ordered Sc0.5In0.5N (space group P4/mmm) by DFT-PBEsol => theoretical min. direct gap 0.883 eV
ZnTe (space group P6422) by Stillinger-Weber (force field) (remark: doubtful: it relaxed to a cell whose proportions differ from the given one's by over 8%) => bulk modulus 66 GPa [measured: ZnTe (F-43m): bulk modulus 51 GPa]
CsInCl4 (space group R-3m) by DFT-PBEsol => ΔEf -1.30 eV atom⁻¹
RbZrBr3 (space group P63/mmc) by DFT-PBEsol => frequency of the lowest Γ-point optical mode (negative values denote imaginary frequencies) -27.05 cm^-1